- Sc4Ta2BC3 (space group P1): MS-B86bl (remark: doubtful: it includes the strain energy of another functional's geometry) E_f -0.5 eV/atom
- WMo3S2Se6 (space group No. 6), Ta dopant on a Mo site (site 2 of 3), 1 out of 6: optB86b-vdW (remark: doubtful) M_tot per cell 0.031 Bohr magnetons, maximum spin magnetic moment on a single atom 0.006 Bohr magnetons
- Cd2STe (space group No. 122): PBEsol E_f -0.5 eV/atom
- Sc4ZrCu (space group No. 123), neutral N interstitial, pure-element reservoirs, 24-atom supercell: PBEsol formation energy E_f -4.0 eV
- OsCd2C6N6 (space group P-31m), neutral N vacancy, 30-atom cell: SCAN+rVV10 calculated maximum bandgap in the neighbourhood of the Fermi energy 1.447 eV, calculated energy gap between occupied and unoccupied states 0.776 eV
- AgTl2CrCl6 (space group C2/m), (010) surface, 6.9 Å film: r2SCAN electron affinity (EA) 5.1 eV
- LiNbO3-type LiTaO3, Re dopant on a Li site, 1 out of 8: SevenNet-l3i5+D3(BJ) (machine-learned potential) substitution energy E_sub 6.5 eV
- Au2Al, (001) film, about 11 Å thick, with Zn for the outermost Au: WC DOS within ~0.2 eV of E_F 0.400 states/eV per atom
- Mg3Y3Rh2Zn (space group No. 189): r²SCAN+D3(BJ) E_f -0.5 eV/atom
- L12 Pt3Ag (space group No. 221), Ir dopant on an Ag site, 1 out of 8: r2SCAN substitution energy E_sub 0.3 eV
- Ta2Mo(110) (space group No. 139), 6.8 Å thick layer: rMS-RPBEl E_vac − E_F 4.6 eV
- AgAlSiO4 (space group No. 82), Sn dopant on an Al site, 1 out of 5: PBEsol (remark: doubtful) M_tot per cell 0.469 Bohr magnetons, maximum spin magnetic moment on a single atom 0.108 Bohr magnetons
- Ca5LaN4 (space group C2/m), (100) surface, 22.7 Å film: MACE-MPA-0 (machine-learned potential) surface energy σ 0.5 J m-2
- Mo2SSe3 (space group Pmc21), sheet, 2 layers: HSE06+D3 calculated minimum vertical band gap 1.789 eV
- BaMg4Pd (space group No. 51), neutral Ba vacancy defect, 24-atom supercell: optB88-vdW DOS within ~0.4 eV of E_F 0.584 states/eV per atom
- ZnTe, vanadium dopant on a Zn site, 1 out of 16: HSE06 (remark: doubtful) calculated maximum bandgap in the neighbourhood of the Fermi energy 1.221 eV [experiment: undoped ZnTe (F-43m): band gap = 2.39 eV (2 K)]
- LaYO3 (space group C2/m): HISS (remark: doubtful) electron effective mass 1.00 m0
- YGe(001) (space group No. 141), 21.3 Å thick layer: LDA (remark: doubtful: it includes the strain energy of another functional's geometry) surface energy σ 1.1 J m-2
- LiI (space group Fm-3m), (110) surface, 8.4 Å film: LDA VBM depth below vacuum 6.2 eV [experiment: LiI (Fm-3m): ionisation energy = 7.3 eV (photoemission threshold)]
- Ba2N(11-20) (space group No. 166), 7.9 Å thick layer: r2SCAN E_vac − E_F 1.9 eV
- YTiSi2O7 (space group No. 5): r2SCAN maximum spin magnetic moment on a single atom 0.772 Bohr magnetons
- Sr2PtZn (space group P21/m): SevenNet-0 (machine-learned potential) softest optical mode frequency at q = 0 (negative if unstable) 39.41 cm-1
- Mg5Se4Te(100) (space group No. 119), 4.3 Å thick layer: HSE06 surface energy σ 0.4 J m-2
- Zr3CoNi2Al3, (10-10) slab, slab thickness of about 12 Å, indexed in the ordered cell, Ni atoms nearest the surface replaced with Pt: HSE06 DOS within ~0.2 eV of E_F 0.522 states/eV per atom